First-principles data

r2SCAN meta-GGA predicts that VCoSi (Pnma) has a volume per atom of 11.9 Å3/atom. When it is measured, the volume is 12.23 Å³/atom (293 K, diffraction).

r2SCAN meta-GGA predicts that the (001) surface plane of wollastonite (CaSiO3) (P-1) has an ionisation energy of 6.09 eV.